Calculated properties

With DFT-r2SCAN, we obtain for Al substituting for Ga in Ba2GaSn6 in Fm-3m (1 in 4) a unit-cell parameter a of 10.36 Å, a mean dopant-site bond length (CN = 6) of 2.950 Å and a ΔV/V (per-atom volumes) of -1.239 %.
With DFT-r2SCAN, we obtain for fluorine on the oxygen site (site 2 of 3) in Ni3V2O8 in Cmce (1 of 16 replaced) (remark: doubtful) a unit-cell parameter a of 5.898 Å, a b-axis length of 11.41 Å, a c-axis lattice parameter of 8.202 Å, a mean nearest-neighbor distance dNN of the dopant site of 1.917 Å and a ΔV/V (per-atom volumes) of 0.743 %.
With DFT-PBEsol, we obtain for B2 USb a unit-cell parameter a of 3.666 Å.
With DFT-r2SCAN, we obtain for germanium on the silicon site in zircon-type ZrSiO4 (1 of 6 replaced) a unit-cell parameter a of 6.640 Å, a c-axis lattice parameter of 6.036 Å, a mean dopant-site bond length (CN = 4) of 1.727 Å and a ΔV/V (per-atom volumes) of 1.297 %.
Calculations on MoIr2 in I4_1/amd with DFT-r2SCAN yield a unit-cell parameter a of 3.881 Å, a c-axis lattice parameter of 23.18 Å, a D_calc of 18.28 g/cm3, a mean NN distance of 2.717 Å and a min. internuclear distance of 2.715 Å.
Calculations on scheelite LuVO4 with DFT-HSE06 yield a unit-cell parameter a of 4.970 Å, a c-axis lattice parameter of 11.05 Å, a D_calc of 7.054 g/cm3, a mean NN distance of 1.810 Å and a mean V–neighbor distance (4 nearest neighbors) of 1.710 Å. When LuVO4 (zircon-type, I41/amd) is measured, the density is 6.266 g/cm³ (single crystal, 296 K, X-ray density, single-crystal X-ray diffraction).
Calculations on Ca2ZnN2 in I4/mmm with DFT-PBEsol yield a unit-cell parameter a of 3.550 Å, a c-axis lattice parameter of 12.46 Å, a D_calc of 3.670 g/cm3, a mean NN distance of 2.044 Å and a mean Zn–neighbor distance (2 nearest neighbors) of 1.824 Å. When it is measured, a = 3.583, c = 12.658 Å (powder X-ray diffraction).
With DFT-r2SCAN, we obtain for Cu2ZnGeSe4 in Fmm2 a unit-cell parameter a of 7.891 Å, a b-axis length of 7.899 Å, a c-axis lattice parameter of 11.19 Å, a D_calc of 5.535 g/cm3, a mean NN distance of 2.406 Å and a mean Cu–neighbor distance (4 nearest neighbors) of 2.393 Å. Experiment gives Cu2ZnGeSe4 (tetragonal stannite, I-42m) a density of 5.5 g/cm³ (observed).